Computed values

- Tl2Re3Se6 (space group C2/c): r2SCAN+rVV10 average volume per atom 23.9 Å³/atom; vs experiment: volume 23.44 Å³/atom (diffraction)
- Lu$_2$ZrO$_5$(31$\bar{4}$) surface (space group C2/c): DFT (r2SCAN) surface formation energy 1.39 J/m²